We ran MACE-MPA-0 (machine-learned potential) on Fe6In2N in Fm-3m and found that its polycrystalline longitudinal elastic wave velocity v$_{l}$ is 5.390 km s⁻¹, its transverse sound velocity v$_{t}$ of the polycrystalline aggregate is 2.769 km s⁻¹ and its elastic-constant Debye temperature T$_{D}$ is 397.9 K. When ZnRh7 in Fm-3m is calculated with GFN1-xTB (tight binding), the polycrystalline longitudinal elastic wave velocity v$_{l}$ is 4.907 km s⁻¹, the transverse sound velocity v$_{t}$ of the polycrystalline aggregate is 2.660 km s⁻¹ and the elastic-constant Debye temperature T$_{D}$ is 366.1 K. In the lab, ZrMo2 (Fd-3m) shows a longitudinal speed of sound of 5733 m/s (C15 Laves, polycrystal, 0.7% porosity, sample contains 5% Mo, pulse-echo ultrasound) and a transverse speed of sound of 2.76 km/s (on a polycrystal). When C15 ZrMo$_{2}$ is calculated with MACE-MPA-0 (machine-learned potential), the polycrystalline longitudinal elastic wave velocity v$_{l}$ is 5.403 km s⁻¹, the transverse sound velocity v$_{t}$ of the polycrystalline aggregate is 2.694 km s⁻¹ and the elastic-constant Debye temperature T$_{D}$ is 341.3 K. We ran PET-OMat-S (machine-learned potential) on cubic VCrMnGe in F$\bar{4}$3m and found that its polycrystalline longitudinal elastic wave velocity v$_{l}$ is 6.193 km s⁻¹, its transverse sound velocity v$_{t}$ of the polycrystalline aggregate is 3.548 km s⁻¹ and its elastic-constant Debye temperature T$_{D}$ is 505.5 K. When VCrB4 in Pmma (on the lattice of VWB4) is calculated with r2SCAN, the polycrystalline longitudinal elastic wave velocity v$_{l}$ is 9.652 km s⁻¹, the transverse sound velocity v$_{t}$ of the polycrystalline aggregate is 6.226 km s⁻¹ and the elastic-constant Debye temperature T$_{D}$ is 1006 K. We ran PBEsol on GdC2 in C2/c and found that its polycrystalline longitudinal elastic wave velocity v$_{l}$ is 4.766 km s⁻¹, its transverse sound velocity v$_{t}$ of the polycrystalline aggregate is 2.563 km s⁻¹ and its elastic-constant Debye temperature T$_{D}$ is 353.1 K. We ran r2SCAN on orthorhombic Ta$_{5}$VRhSb in Pmm2 and found that its polycrystalline longitudinal elastic wave velocity v$_{l}$ is 4.723 km s⁻¹, its transverse sound velocity v$_{t}$ of the polycrystalline aggregate is 2.451 km s⁻¹ and its elastic-constant Debye temperature T$_{D}$ is 316.1 K. Experiment gives AgSbTe2 (alloy, Fm-3m) a longitudinal speed of sound of 2.758 km/s (97% dense, ultrasonic pulse-echo) and a transverse speed of sound of 1.629 km/s (97% dense, ultrasonic pulse-echo). We ran AM05 on rhombohedral AgSbTe$_{2}$ in R$\bar{3}$m and found that its polycrystalline longitudinal elastic wave velocity v$_{l}$ is 3.575 km s⁻¹, its transverse sound velocity v$_{t}$ of the polycrystalline aggregate is 1.784 km s⁻¹ and its elastic-constant Debye temperature T$_{D}$ is 198.3 K. We ran r2SCAN on cubic WCu$_{7}$ in Fm$\bar{3}$m and found that its polycrystalline longitudinal elastic wave velocity v$_{l}$ is 4.877 km s⁻¹, its transverse sound velocity v$_{t}$ of the polycrystalline aggregate is 2.334 km s⁻¹ and its elastic-constant Debye temperature T$_{D}$ is 338.7 K. When FeZn12 in Im-3 is calculated with PET-OMat-S (machine-learned potential), the polycrystalline longitudinal elastic wave velocity v$_{l}$ is 3.552 km s⁻¹, the transverse sound velocity v$_{t}$ of the polycrystalline aggregate is 1.387 km s⁻¹ and the elastic-constant Debye temperature T$_{D}$ is 189.6 K. We ran MACE-MPA-0 (machine-learned potential) on cubic TiTaFeIr in F$\bar{4}$3m and found that its polycrystalline longitudinal elastic wave velocity v$_{l}$ is 4.361 km s⁻¹, its transverse sound velocity v$_{t}$ of the polycrystalline aggregate is 1.899 km s⁻¹ and its elastic-constant Debye temperature T$_{D}$ is 258.9 K. When cubic TiNbZn$_{4}$ in F$\bar{4}$3m is calculated with PET-MAD-S 1.6 (machine-learned potential), the polycrystalline longitudinal elastic wave velocity v$_{l}$ is 5.533 km s⁻¹, the transverse sound velocity v$_{t}$ of the polycrystalline aggregate is 3.166 km s⁻¹ and the elastic-constant Debye temperature T$_{D}$ is 428.1 K. We ran MACE-MPA-0 (machine-learned potential) on cubic Zn$_{5}$NiSe$_{8}$ in F$\bar{4}$3m and found that its polycrystalline longitudinal elastic wave velocity v$_{l}$ is 3.802 km s⁻¹, its transverse sound velocity v$_{t}$ of the polycrystalline aggregate is 1.608 km s⁻¹ and its elastic-constant Debye temperature T$_{D}$ is 194.1 K. We ran PBEsol on monoclinic CuNbO$_{3}$ in P2$_{1}$/c and found that its polycrystalline longitudinal elastic wave velocity v$_{l}$ is 6.455 km s⁻¹, its transverse sound velocity v$_{t}$ of the polycrystalline aggregate is 2.881 km s⁻¹ and its elastic-constant Debye temperature T$_{D}$ is 436.5 K. Experiment gives Co (Fm-3m) a Debye temperature of 410 K (cubic). Experiment gives Co (P63/mmc) a longitudinal speed of sound of 5.88 km/s (293 K) and a transverse speed of sound of 3.04 km/s (polycrystal). We ran PET-OMat-S (machine-learned potential) on Co in Fm-3m and found that its polycrystalline longitudinal elastic wave velocity v$_{l}$ is 5.757 km s⁻¹, its transverse sound velocity v$_{t}$ of the polycrystalline aggregate is 3.287 km s⁻¹ and its elastic-constant Debye temperature T$_{D}$ is 491.0 K. We ran r2SCAN on rhombohedral Mn$_{2}$SbBi in R$\bar{3}$m and found that its polycrystalline longitudinal elastic wave velocity v$_{l}$ is 3.482 km s⁻¹, its transverse sound velocity v$_{t}$ of the polycrystalline aggregate is 1.800 km s⁻¹ and its elastic-constant Debye temperature T$_{D}$ is 209.4 K.